crystal; symmetry; case; method; result; experimental value
BiLiSr; P-6m2, No. 187; -; optB88-vdW; mean atomic volume 31 A^3/atom; -
As4Cs2Mg3Si; C222, No. 21; -; PET-OMat-S (machine-learned potential); mean atomic volume 29 A^3/atom; -
t-selenium; -; +2% uniaxial strain along [0001]; HSE06+D3(BJ); mean atomic volume 25 A^3/atom; unstrained Se (P3121): volume 26.10 Å³/atom (diffraction)
VCo3Al2; P4/mmm; -1.2% uniaxial strain along [001]; r²SCAN; net magnetic moment μ 0.4 μB per atom; -
iron diboride; Pnma, No. 62; at 10 GPa; r²SCAN; "minimum optical phonon frequency ω_min at the Γ point (imaginary modes negative) 262.1 cm^-1; Tr(κL)/3 at 300 K 63.61 W m⁻¹ K⁻¹; average κL at 300 K (isotopically pure) 66.80 W m⁻¹ K⁻¹"; -
Ba2BeN2; I4/mmm, No. 139; -; r²SCAN; mean atomic volume 20 A^3/atom; -
NbTa2; I4/mmm, No. 139; -; PBEsol+DMFT; "largest persistent d-electron local moment in the paramagnet 0.125 Bohr magnetons; largest instantaneous d-electron local moment 1.733 Bohr magnetons; quasiparticle mass enhancement factor m*/mb 1.039"; -
D03 Fe3Ge; -; -1.2% uniaxial strain along [111]; PBEsol+SOC; calculated Eg 0.0 eV; -